{"formula": "triclinic C22H24S2", "sg": "P-1, triclinic", "case": "at p = 1.5 GPa", "xc": "LDA", "electron effective mass [electron masses]": 4.55}
{"formula": "ScIrCoSn", "sg": "F-43m", "xc": "v2-sregTM", "density of states within about 0.2 eV of the Fermi level [states/eV per atom]": 0.315, "mean Fermi velocity [10⁵ m/s]": 5.273, "spin polarisation near the Fermi level [%]": 76.62, "largest spin moment on one atom [μB]": 1.229}
{"formula": "tetragonal CsCuBr3 (cesium copper tribromide)", "sg": "I4/mmm, tetragonal", "case": "under uniaxial strain of +2.4% in the [001] direction", "xc": "PBEsol", "volume [Å³ per atom]": 30, "measured": "unstrained CsCuBr3 (C2221): volume = 30.98 Å³/atom (diffraction)"}
{"formula": "orthorhombic Li3BiSe4", "sg": "Cmmm, orthorhombic", "xc": "LDA", "remark": "doubtful: it includes the strain energy of another functional's geometry", "formation energy [eV per atom]": -0.7}
{"formula": "rhombohedral PbB2ZrO6", "sg": "R-3, rhombohedral", "xc": "PBEsol", "volume [Å³ per atom]": 12}
{"formula": "monoclinic WHfTe4", "sg": "Cm, monoclinic", "case": "fixed WVTe4 cell", "xc": "rVV10", "density of states within about 0.2 eV of the Fermi level [states/eV per atom]": 0.623}
{"formula": "monoclinic In2SnBr4", "sg": "C2/m, monoclinic", "xc": "PBEsol", "remark": "without LO-TO splitting", "highest zone-center phonon [cm⁻¹]": 127}
{"formula": "cubic LiMgNiPb", "sg": "F-43m, cubic", "xc": "AM05", "volume [Å³ per atom]": 16}
{"formula": "trigonal Hf2W7", "sg": "P-3m1, trigonal", "xc": "PET-OMat-S (machine-learned potential)", "lowest optical phonon at the zone centre (negative if imaginary) [cm⁻¹]": 89.78}
{"formula": "tetragonal Mn3FeCo2", "sg": "P4/mmm, tetragonal", "xc": "MACE-MPA-0 (machine-learned potential)", "volume [Å³ per atom]": 12}
{"formula": "tetragonal Cs2CuAuC4", "sg": "P4/mmm, tetragonal", "xc": "PET-MAD-S 1.6+D3(BJ) (machine-learned potential)", "elastic constant C11 [GPa]": 26.37, "elastic constant C12 [GPa]": 15.78, "elastic constant C13 [GPa]": -5.03, "elastic constant C33 [GPa]": 314.0, "elastic constant C44 [GPa]": 0.04}
{"formula": "monoclinic Ba2GeSe4", "sg": "P21/m, monoclinic", "case": "(100) plane strained biaxially by +1%", "xc": "r2SCAN", "electron effective mass [electron masses]": 0.43}